First-principles data

Crystal  Symmetry  System  measured  Theory  Remark  Result
MgZnK2F6  Fm-3m  -  -  vdW-DF3-opt1  doubtful  hole mass (harmonic mean over directions) 4.692 m_e
trigonal Nb2TiSiC4  P3m1, trigonal  -  -  LDA+SOC  -  density of states within about 0.2 eV of the Fermi level 0.492 states/eV per atom
rhombohedral In2Sb2S3Se3  R3m, rhombohedral  (0001) in-plane biaxial strain of -1%  -  DSH  -  calculated band gap 1.29 eV
monoclinic BSH  P21/m, monoclinic  -  -  r²SCAN+D3(BJ)  -  calculated band gap 3.25 eV
KRbMg2Bi2  P4mm  -  -  AM05  -  formation energy -0.46 eV/atom
orthorhombic yttrium zirconium phosphide YZrP  Fmmm, orthorhombic  -  -  MACE-MPA-0 (machine-learned potential)  -  volume 20.6 Å³/atom
monoclinic gold aluminum gallium oxide Au3AlGa2O6  C2/m, monoclinic  -  -  HISS  -  calculated smallest direct gap 2.471 eV
monoclinic Cd2Hg2SeS2Te  Pm, monoclinic  [010] axis strained uniaxially by -2%  -  GGA-PBEsol  -  volume 27.9 Å³/atom
Ga3Al5As8  P3m1  -  -  HSE06  -  calculated smallest direct gap 1.712 eV
tetragonal francium gallium oxide FrGaO2  I-42d, tetragonal  (001) in-plane biaxial strain of -1.2%  -  r²SCAN  without LO-TO splitting  highest zone-center phonon frequency 833 cm-1
tetragonal Y2PdAg intermetallic  P4/mmm, tetragonal  (110) in-plane biaxial strain of +1%  -  PET-OMat-S (machine-learned potential)  -  lowest optical phonon at the zone centre (negative if imaginary) 73.03 cm⁻¹
rhombohedral SnGeSeTe  R3m, rhombohedral  (0001) in-plane biaxial strain of -1.5%  -  HSE06  -  calculated smallest direct gap 0.709 eV
monoclinic Mg2SiGeO6  C2/m, monoclinic  -  -  LDA  -  mean electron effective mass 0.37 m_e
tetragonal Mg2PbSiSb4  I-4, tetragonal  (001) in-plane biaxial strain of +0.8%  -  r²SCAN  -  volume 33.4 Å³/atom
Li2ReBr5Cl  P1  -  -  rVV10  not the ground state; doubtful  mean electron effective mass 1.77 m_e
RbAuS  Cmcm  -  volume 29.63 Å³/atom (diffraction)  GGA-PBEsol  -  volume 29.4 Å³/atom
trigonal SnGe12Si3  P3m1, trigonal  (0001) in-plane biaxial strain of +1.5%  -  GFN1-xTB (tight binding)  -  calculated band gap 0.00 eV
monoclinic lithium thorium tin selenide Li2ThSnSe4  P2/m, monoclinic  under biaxial strain of -3% in the (001) plane, other dimensions fixed  -  HSE06  -  calculated smallest direct gap 1.136 eV
monoclinic Zr2PbGeS6Se2  Cm, monoclinic  -  -  rVV10  -  mean electron effective mass 0.57 m_e
tetragonal ScTiAg intermetallic  P4/nmm, tetragonal  -  -  GGA-PBEsol  -  elastic constant C33 135.2 GPa; elastic constant C44 57.69 GPa; Drude plasma energy (mean over directions) 3.648 eV; Drude plasma energy (in the basal plane) 4.014 eV; Drude plasma energy (along c) 2.775 eV; resistivity times mean free path, ρλ (mean over directions) 12.40 10⁻¹⁶ Ω m²
rhombohedral Pt2NiAl3 intermetallic  R3m, rhombohedral  -  -  r²SCAN  -  density of states within about 0.2 eV of the Fermi level 0.453 states/eV per atom
orthorhombic barium titanium sulfide BaTiS3  Cmmm, orthorhombic  -  BaTiS3 (P63/mmc): volume 22.92 Å³/atom (diffraction)  r²SCAN+SOC  -  volume 22.7 Å³/atom
Ga2Al3P3As2  Imm2  on the lattice of Ga2Al3P3Sb2  -  DD-r²SCANH  -  calculated band gap 2.26 eV
Mg2PbO4  Fd-3m  -  -  LDA  -  calculated band gap 0.63 eV
trigonal magnesium beryllium zinc selenide MgBeZnSe3  P3m1, trigonal  -  -  MACE-MPA-0 (machine-learned potential)  -  bulk modulus 59 GPa
triclinic ZnAlGaSe3Te  P1, triclinic  -  -  HSE06  -  calculated band gap 2.57 eV
SrGeP2  I-42d  -  -  HSE06  -  calculated smallest direct gap 2.023 eV
HfFe4Pd  F-43m  -  -  MACE-MPA-0 (machine-learned potential)  without LO-TO splitting  highest zone-center phonon frequency 247 cm-1
tetragonal Ag8Al intermetallic  I4/mmm, tetragonal  (110) in-plane biaxial strain of +3%  -  HSE06  -  volume 17.6 Å³/atom
hexagonal zirconium tantalum arsenide ZrTaAs2  P-6m2, hexagonal  -  -  PET-OMat-S (machine-learned potential)  without LO-TO splitting  highest zone-center phonon frequency 255 cm-1
tetragonal BaRu2BP  I4mm, tetragonal  -  -  r²SCAN  -  density 6.725 g/cm³; mean distance to the nearest neighbour 2.417 Å; lattice constant a 4.038 Å; lattice constant c 11.55 Å; mean distance from the Ru site to its 4 nearest neighbours 2.203 Å
rhombohedral scandium cadmium indium oxide ScCdInO4  R3m, rhombohedral  -  -  GGA-PBEsol  -  mean electron effective mass 0.24 m_e